DFT results

Compound, Space group, System, measured, Functional, Remark, Vacuum work function [eV]
(001) δ′-Ti₂N surface, -, thickness t = 8.8 Å, -, r2SCAN, -, 3.61
(101̄0) AuCuSn₂ surface, "P3̄m1, no. 164", thickness t = 11.0 Å, -, PBE+D3, -, 4.31
TaZrN, -, "(100) thin film, thickness t ≈ 8 Å", -, PBEsol, -, 3.88
TiTaSi4, -, "(110) film, about 8 Å thick (on the ordered crystal's own axes), with Ge for the outermost Si", -, PBE, -, 4.28
(110) AuCu I surface, -, thickness t = 10.1 Å, -, PBE, -, 4.80
(010) TiSi surface, "Cmmm, no. 65", thickness t = 4.1 Å, -, PBEsol, -, 3.72
Ta2VC3, Immm, "(001) surface, 13.8 Å film", -, PBEsol, -, 4.13
(110) CrTiN₂ surface, "P4/mmm, no. 123", thickness t = 4.2 Å, -, PBEsol, -, 3.36
ordered Mg₀.₇₅Cd₀.₂₅, -, "(111) thin film, approx. thickness 8 Å, Ag instead of the outermost Cd", -, revPBE, -, 3.35
Ta3CN2, Amm2, "(010) surface, 13.7 Å film", -, PBEsol, -, 4.46
(001) α-SrSi₂ surface, -, thickness t = 9.8 Å, -, PBE, -, 3.58
LaAlGe, -, "(110) thin film, thickness t ≈ 8 Å", -, PBEsol, -, 3.63
(112̄0) TiMoN₂ surface, "P6̄m2, no. 187", thickness t = 8.5 Å, -, PBEsol, -, 4.10
(111) FeCo₃ surface, "Pm3̄m, no. 221", thickness t = 4.0 Å, -, vdW-DF-cx, -, 4.77
(100) ordered Mg₀.₆Zn₀.₄O surface, "C2/m, no. 12", thickness t = 4.4 Å, -, PBE+D3(BJ), -, 5.27
(001) MoPt surface, "Pmma, no. 51", thickness t = 4.9 Å, -, LDA, -, 5.45
BaMgGe, -, "(100) thin film, approx. thickness 12 Å, In instead of the outermost Mg", -, PBEsol, -, 3.27
(112̄0) CoNiSi₄ surface, "R3̄m, no. 166", thickness t = 3.8 Å, -, r2SCAN, -, 4.74
TaNbN2, Pmm2, "(010) surface, 13.2 Å film", -, r2SCAN, -, 4.37
(110) half-Heusler NiMnSb surface, -, thickness t = 8.4 Å, -, PBE, -, 4.37
(110) Li₂AgAl surface, "F4̄3m, no. 216", thickness t = 6.6 Å, -, PBE, -, 3.70
Cu, Fm-3m, "(001) surface, 21.7 Å film", "work function = 4.6 eV (single crystal, (001) face)", rVV10, -, 4.75
In2Te3, R-3m, "sheet, 2 layers", -, PBE+D3(BJ), -, 5.19
(001) C49 HfSi₂ surface, "Cmcm, no. 63", thickness t = 9.1 Å, HfSi2 (Cmcm): work function = 4.51 eV (298 K), BLYP, -, 4.00
(0001) dhcp Co surface, "P6₃/mmc, no. 194", thickness t = 18.2 Å, "Co (hcp, P63/mmc): work function = 5.1 eV ((0001) face, 300 K, photoemission)", rVV10, -, 5.20
(0001) Au₂Cu surface, "P3̄m1, no. 164", thickness t = 20.1 Å, -, PBE, -, 4.86
Fe, Fm-3m, "(001) surface, 3.4 Å film", "Fe (bcc, Im-3m): work function = 4.68 eV (single crystal, (001) face)", PBEsol, doubtful, 5.02
TaSiC2, R3m, "(11-20) surface, 8.0 Å film", -, PBE, -, 4.12
(101̄0) CoNi₂Si₆ surface, "P3̄m1, no. 164", thickness t = 9.9 Å, -, PBE, -, 4.78
(112̄0) WSiC₂ surface, "R3m, no. 160", thickness t = 4.6 Å, -, PBEsol, -, 4.67
(110) Ru₂CoNi surface, "Pmmm, no. 47", thickness t = 8.4 Å, -, PBE, -, 5.10
HfWC, -, "(11-20) film, about 8 Å thick, with Nb for the outermost Hf", -, PBEsol, -, 3.76